DFT results

* C18H22N2O4 (#2): SevenNet-0+D3(BJ) (machine-learned potential) volume 8.2 Å³ per atom [measured: volume 9.14 Å³/atom (293 K, diffraction)]
* In4BAs3Sb2 (#8), biaxially strained by +1% in the (001) plane: PET-MAD-S 1.6 (machine-learned potential) volume 27.5 Å³ per atom
* Sn4PbSe5 (#87), -1.2% [100] uniaxial strain: r2SCAN meta-GGA volume 27.6 Å³ per atom
* Co4Ni (#71), biaxially strained by -2% in the (100) plane: DFT (PBEsol) volume 10.1 Å³ per atom
* CaIr2Pb7 (#139): PET-OMat-S (machine-learned potential) volume 26.9 Å³ per atom
* MnFeIr2Co2In2 (#115), P-4m2-ordered, unlike-pair fraction 100%: r2SCAN meta-GGA volume 14.6 Å³ per atom
* barium chromate(VI) (#88), at 2.5 GPa: r2SCAN meta-GGA volume 15.2 Å³ per atom [measured: BaCrO4 (Pnma) at ambient pressure: volume 15.38 Å³/atom (diffraction)]
* Co3PtAl4 (#229): DFT (PBEsol) volume 12.2 Å³ per atom
* Au2AgSn4 (#166), at 3 GPa: PET-MAD-S 1.6 (machine-learned potential) volume 23.2 Å³ per atom
* SeTe (C2/m), +1% biaxial strain in the (001) plane: r2SCAN+D3(BJ) volume 30.5 Å³ per atom
* Fe6PtNi (#225), biaxially strained by +0.75% in the (110) plane: MACE-MPA-0 (machine-learned potential) volume 12.4 Å³ per atom
* Sc8AsPBi6 (Immm), +0.5% biaxial strain in the (100) plane: SevenNet-l3i5 (machine-learned potential) volume 25.7 Å³ per atom
* L12 CrPt3: vdW-DF-cx volume 14.5 Å³ per atom [measured: volume 14.52 Å³/atom (diffraction)]
* sulphur (#14), biaxially strained by -2.4% in the (100) plane: r2SCAN+D3(BJ) volume 23.8 Å³ per atom [measured: unstrained S (P21/c): volume 24.41 Å³/atom (diffraction)]
* Sr4PBiS (I4mm): PET-OMAD-S+D3(BJ) (machine-learned potential) volume 32.7 Å³ per atom
* Pt2AuSn4 (R-3m), +1% biaxial strain in the (0001) plane: DFT (PBEsol) volume 22.0 Å³ per atom
* Rb4HfS4 (#121), at 4 GPa: PET-OMat-S (machine-learned potential) volume 33.7 Å³ per atom
* Ta2SnSe4 (#44): r2SCAN meta-GGA volume 24.0 Å³ per atom
* CsInSnF6 (#149): DFT (PBEsol) volume 22.9 Å³ per atom
* NiAgB2F8 (#164): DFT (PBEsol) volume 13.2 Å³ per atom
* PdCoNiAuIn6 (Pm), -1.5% biaxial strain in the (001) plane: r2SCAN meta-GGA volume 19.0 Å³ per atom
* UPS (#129): PBEsol+U volume 19.6 Å³ per atom [measured: volume 19.34 Å³/atom (diffraction)]
* Ag3Zn8 (#12): DFT (PBEsol) volume 14.6 Å³ per atom
* VSi2C3 (P3m1), at 6 GPa: DFT (PBEsol) volume 10.4 Å³ per atom
* AuHSe (#2): BEEF-vdW volume 22.8 Å³ per atom
* Al5GaP5As (#1): r2SCAN+D4+SOC volume 20.7 Å³ per atom
* ScGaBr6 (#225): MS2 volume 34.7 Å³ per atom
* C14H12O8S4 (#2), at 3 GPa: r2SCAN+D4 volume 9.4 Å³ per atom [measured: C14H12O8S4 (P-1) at ambient pressure: volume 11.43 Å³/atom (100 K, diffraction)]
* Ca2USb2O10 (#12): PBEsol+U volume 14.1 Å³ per atom
* tetrachlorosilane (#217), at 1.5 GPa: rVV10 volume 27.6 Å³ per atom
* Sn3SeTe2 (#164): vdW-DF3-opt2 volume 30.4 Å³ per atom
* ordered Cs1.5Li0.5PdH2 (#38): r2SCAN meta-GGA volume 24.3 Å³ per atom